First-principles data

PBEsol predicts that B₃InP₄ (P4̄3m) has a calculated density of 3.853 g/cm³, a ⟨d_NN⟩ of 2.089 Å, a lattice parameter along the a axis of 4.889 Å, an average distance from In to its 4 nearest neighbors of 2.346 Å and an average distance from B to its 4 nearest neighbors of 2.052 Å.
PBEsol predicts that CdMgTe₂ (P3m1) has a calculated density of 4.803 g/cm³, a ⟨d_NN⟩ of 2.796 Å, a lattice parameter along the a axis of 4.578 Å, a length of lattice vector c of 7.467 Å and a mean distance d_avg of the 4 nearest atoms from the Mg site of 2.789 Å.
Measurements on LaSn3 (Pm-3m) find a = 4.782 Å (ordered Cu3Au type). PBEsol gives L12 LaSn3 (Pm-3m) a calculated density of 7.761 g/cm³, a ⟨d_NN⟩ of 3.346 Å, a lattice parameter along the a axis of 4.731 Å and an average distance from Sn to its 12 nearest neighbors of 3.346 Å.
PBEsol predicts that CdPb₂S₃ (P3̄m1) has a calculated density of 7.310 g/cm³, a ⟨d_NN⟩ of 2.835 Å, a lattice parameter along the a axis of 4.059 Å, a length of lattice vector c of 9.916 Å and a mean distance d_avg of the 6 nearest atoms from the Cd site of 2.745 Å.
In the lab, AsB (F-43m) shows a density of 5.22 g/cm³. PBEsol gives wurtzite AsB (P6₃mc) a calculated density of 5.219 g/cm³, a ⟨d_NN⟩ of 2.064 Å, a lattice parameter along the a axis of 3.363 Å, a length of lattice vector c of 5.568 Å and a mean distance d_avg of the 4 nearest atoms from the As site of 2.069 Å.
In experiments on unstrained NSc (Fm-3m), the density is 4.298 g/cm³ (X-ray). r2SCAN predicts that rock salt NSc (-1.2% (001) biaxial strain) has a calculated density of 4.380 g/cm³, a ⟨d_NN⟩ of 2.222 Å, a shortest N–X distance (X in the first shell) of 2.222 Å, a first-shell N bond distance (max.) of 2.264 Å and an out-of-plane strain ε_⊥ for the (001) orientation of 0.657 %.
In experiments on CZr (Fm-3m), the density is 6.63 g/cm³ (298 K) and a = 4.692 Å. PBEsol gives rock salt CZr a calculated density of 6.741 g/cm³, a ⟨d_NN⟩ of 2.334 Å, a lattice parameter along the a axis of 4.668 Å and a mean distance d_avg of the 6 nearest atoms from the Zr site of 2.334 Å.
r2SCAN predicts that TiTaRu2 (P-6m2) has a calculated density of 11.68 g/cm³, a ⟨d_NN⟩ of 2.627 Å, a lattice parameter along the a axis of 2.924 Å, a length of lattice vector c of 8.273 Å and a mean distance d_avg of the 12 nearest atoms from the Ru site of 2.797 Å.
PBEsol gives Mg₂SSe (P4/mmm) a calculated density of 3.524 g/cm³, a ⟨d_NN⟩ of 2.658 Å, an average distance from S to its 6 nearest neighbors of 2.659 Å and an average distance from Se to its 6 nearest neighbors of 2.659 Å.
PBEsol predicts that BAlN2 (P3m1) has a calculated density of 3.327 g/cm³, a ⟨d_NN⟩ of 1.641 Å, a lattice parameter along the a axis of 2.851 Å, a length of lattice vector c of 4.665 Å and a mean distance d_avg of the 4 nearest atoms from the B site of 1.676 Å.
PBEsol gives GaN₂Sc (P3m1) a calculated density of 4.646 g/cm³, a ⟨d_NN⟩ of 1.984 Å, a lattice parameter along the a axis of 3.358 Å, a length of lattice vector c of 5.222 Å and a mean distance d_avg of the 4 nearest atoms from the Ga site of 1.996 Å.
PBEsol predicts that CdTe₄Zn₃ (P4̄3m) has a calculated density of 5.776 g/cm³, a ⟨d_NN⟩ of 2.658 Å, a lattice parameter along the a axis of 6.175 Å, an average distance from Cd to its 4 nearest neighbors of 2.777 Å and an average distance from Zn to its 4 nearest neighbors of 2.641 Å.
Experiment gives MgO3Si (R-3) a density of 3.8 g/cm³ (ilmenite, 298 K) and a = 4.728, c = 13.559 Å (ilmenite type). PBEsol gives akimotoite (MgO₃Si) (R3̄) a calculated density of 3.773 g/cm³, a ⟨d_NN⟩ of 1.818 Å, a lattice parameter along the a axis of 4.748 Å, a length of lattice vector c of 13.58 Å and a mean distance d_avg of the 6 nearest atoms from the Si site of 1.803 Å.
Experiment gives InNTi3 (Pm-3m) a density of 6.15 g/cm³ (cubic, X-ray density) and a = 4.19 Å (powder). PBEsol gives InNTi₃ (Pm3̄m) a calculated density of 6.326 g/cm³, a ⟨d_NN⟩ of 2.247 Å, a lattice parameter along the a axis of 4.151 Å and a mean distance d_avg of the 2 nearest atoms from the Ti site of 2.075 Å.
Experimentally, CaIr2 (Fd-3m) has a = 7.545 Å (powder). PBEsol predicts that C15 CaIr₂ (Fd3̄m) has a calculated density of 13.45 g/cm³, a ⟨d_NN⟩ of 2.799 Å, a lattice parameter along the a axis of 7.486 Å and a mean distance d_avg of the 16 nearest atoms from the Ca site of 3.138 Å.
PBEsol predicts that AlInN₂ (Cm) has a calculated density of 5.507 g/cm³, a ⟨d_NN⟩ of 1.959 Å, a lattice parameter along the a axis of 12.12 Å, a b of 3.307 Å, a length of lattice vector c of 5.771 Å and a β (conventional cell) of 117.7 deg.
PBEsol predicts that KZnP (P-6m2) has a calculated density of 3.145 g/cm³, a ⟨d_NN⟩ of 2.701 Å, a lattice parameter along the a axis of 4.034 Å, a length of lattice vector c of 5.073 Å and a mean distance d_avg of the 3 nearest atoms from the P site of 2.329 Å.
PBEsol gives CN₂Nb₃ (I4/mmm) a calculated density of 8.250 g/cm³, a ⟨d_NN⟩ of 2.177 Å, a lattice parameter along the a axis of 3.114 Å, a length of lattice vector c of 13.23 Å and a mean distance d_avg of the 6 nearest atoms from the Nb site of 2.203 Å.
PBEsol gives CuTaW₂ (P4mm) a calculated density of 16.78 g/cm³, a ⟨d_NN⟩ of 2.683 Å, a lattice parameter along the a axis of 3.209 Å, a length of lattice vector c of 5.884 Å and a mean distance d_avg of the 14 nearest atoms from the Cu site of 2.869 Å.
PBEsol gives TaTiC2 (P4/mmm) a calculated density of 10.01 g/cm³, a ⟨d_NN⟩ of 2.179 Å, an average distance from Ta to its 6 nearest neighbors of 2.189 Å and an average distance from Ti to its 6 nearest neighbors of 2.189 Å.
PBEsol gives Cu₂PtRh (I4/mmm) a calculated density of 13.65 g/cm³, a ⟨d_NN⟩ of 2.605 Å, a lattice parameter along the a axis of 3.822 Å, a length of lattice vector c of 7.082 Å and a mean distance d_avg of the 12 nearest atoms from the Cu site of 2.637 Å.
PBEsol gives Ag₂H (P3̄m1) a calculated density of 9.969 g/cm³, a ⟨d_NN⟩ of 2.116 Å, a lattice parameter along the a axis of 2.921 Å, a length of lattice vector c of 4.887 Å and a mean distance d_avg of the 6 nearest atoms from the H site of 2.116 Å.
PBEsol gives NVW (P4/nmm) a calculated density of 12.67 g/cm³, a ⟨d_NN⟩ of 2.091 Å, a lattice parameter along the a axis of 2.969 Å, a length of lattice vector c of 7.399 Å and a mean distance d_avg of the 5 nearest atoms from the W site of 2.161 Å.
Measurements on unstrained AgLi (CsCl type, Pm-3m) find a density of 5.99 g/cm³. PBEsol predicts that beta-AgLi (Pm3̄m) (+1% (110) biaxial strain) has a calculated density of 6.305 g/cm³, a ⟨d_NN⟩ of 2.680 Å, a shortest Li–X distance (X in the first shell) of 2.680 Å, a first-shell Li bond distance (max.) of 2.716 Å and an out-of-plane strain ε_⊥ for the (110) orientation of -1.010 %.